Net moment, by material and method

Fe3Sn2 (R-3m). In the lab it is 1.18 μB/atom (roughly, at 5 K) and 1.26 μB/atom (roughly, at 5 K, by magnetometry, on a single crystal). Calculations give 1.194 μB/atom with PBEsol, 1.192 μB/atom with PBEsol+SOC, 1.356 μB/atom with mBEEF, 1.493 μB/atom with TASK, 1.385 μB/atom with r²SCAN, 1.322 μB/atom with MS0 and 1.369 μB/atom with SCAN.

KCr(SO4)2 (P-3). In the lab it is 0.25 μB (saturation moment per atom, powder, 1.8 K, magnetisation against field). Calculations give 0.25 μB/atom with r²SCAN, 0.25 μB/atom with PBEsol+U, 0.25 μB/atom with PBEsol+U+SOC, 0.25 μB/atom with HSE06, 0.25 μB/atom with OFR2, 0.25 μB/atom with DD-r2SCANH, 0.25 μB/atom with r2SCAN+U and 0.25 μB/atom with PBEsol.

cohenite (Fe3C). In the lab it is 1.2 μB (saturation moment per atom, cementite, 291 K, average per Fe atom at 18 C). Calculations give 1.488 μB/atom with WC, 2.05 μB/atom with PBE0, 2.365 μB/atom with r2SCAN0, 1.222 μB/atom with PBEsol, 1.745 μB/atom with r²SCAN, 2.103 μB/atom with HSE06, 1.412 μB/atom with LDA and 1.38 μB/atom with PBE.

MnPt5As (P4/mmm). In the lab it is 0.5059 μB (saturation moment per atom, tetragonal MgPt5As-type, powder, 1.8 K, field-dependent magnetisation). Calculations give 0.696 μB/atom with HSE06, 0.643 μB/atom with PBEsol, 0.652 μB/atom with BEEF-vdW, 0.63 μB/atom with LDA and 0.676 μB/atom with r²SCAN.